Calculated properties

PdPtBi$_{2}$ (P$\bar{3}$m1) by DFT (PBEsol) -> phonon-limited resistivity at 300 K 11.9 μΩ cm
Sc$_{2}$TlC (R$\bar{3}$m) by DFT (r2SCAN) -> phonon-limited resistivity at 300 K 16.3 μΩ cm
ThZnSi (P6$_{3}$/mmc) by DFT (r2SCAN) -> phonon-limited resistivity at 300 K 19.2 μΩ cm
NaPdH$_{2}$ (P4/mmm) by DFT (PBEsol) -> phonon-limited resistivity at 300 K 4.3 μΩ cm
Ti2TcH2 (I4/mmm) by DFT (r2SCAN) -> phonon-limited resistivity at 300 K 15.0 μΩ cm
Ba$_{2}$Al$_{2}$GeSi (P$\bar{6}$m2) by DFT (PBEsol) -> phonon-limited resistivity at 300 K 118.3 μΩ cm
LaCoSi$_{3}$ (I4mm) by DFT (r2SCAN) -> phonon-limited resistivity at 300 K 27.9 μΩ cm
NbMo (Pm-3m) by DFT (PBEsol) -> phonon-limited resistivity at 300 K 4.2 μΩ cm
ThPt (Cmcm) by DFT (PBEsol) -> phonon-limited resistivity at 300 K 15.8 μΩ cm
AlB2-type YB$_{2}$ by DFT (r2SCAN) -> phonon-limited resistivity at 300 K 14.6 μΩ cm; vs expt.: resistivity 39 μΩ cm (300 K)
BaAuGe (P-6m2) by DFT (PBEsol) -> phonon-limited resistivity at 300 K 81.0 μΩ cm
PtAuSbTe3 (P3m1) by DFT (r2SCAN) -> phonon-limited resistivity at 300 K 28.4 μΩ cm
NiCuBe$_{2}$ (Fm$\bar{3}$m) by DFT (r2SCAN) -> phonon-limited resistivity at 300 K 5.3 μΩ cm
ZrNbGe$_{2}$Sb$_{2}$ (P4mm) by DFT (r2SCAN) -> phonon-limited resistivity at 300 K 29.6 μΩ cm
ScCuSi (P$\bar{6}$2m) by DFT (r2SCAN) -> phonon-limited resistivity at 300 K 29.2 μΩ cm
LuYS2 (R-3m) by DFT (r2SCAN) -> phonon-limited resistivity at 300 K 27.4 μΩ cm
Mg$_{2}$Ni$_{3}$Be (R$\bar{3}$m) by DFT (r2SCAN) -> phonon-limited resistivity at 300 K 11.3 μΩ cm
Sc3Ir3SiP2 (P-62m) by DFT (PBEsol) -> phonon-limited resistivity at 300 K 38.3 μΩ cm
ZrZnInAl (Pmmm) by DFT (r2SCAN) -> phonon-limited resistivity at 300 K 7.7 μΩ cm
ZrTi$_{3}$As$_{2}$ (I4mm) by DFT (r2SCAN) -> phonon-limited resistivity at 300 K 34.7 μΩ cm
TlInPb$_{2}$ (R$\bar{3}$m) by DFT (PBEsol) -> phonon-limited resistivity at 300 K 17.9 μΩ cm
V$_{3}$BeN (Cmcm) by DFT (r2SCAN) -> phonon-limited resistivity at 300 K 49.1 μΩ cm
Li$_{2}$YCu$_{2}$Si$_{2}$ (R$\bar{3}$m) by DFT (r2SCAN) -> phonon-limited resistivity at 300 K 13.4 μΩ cm
TaAu$_{2}$ (P6/mmm) by DFT (PBEsol) -> phonon-limited resistivity at 300 K 13.1 μΩ cm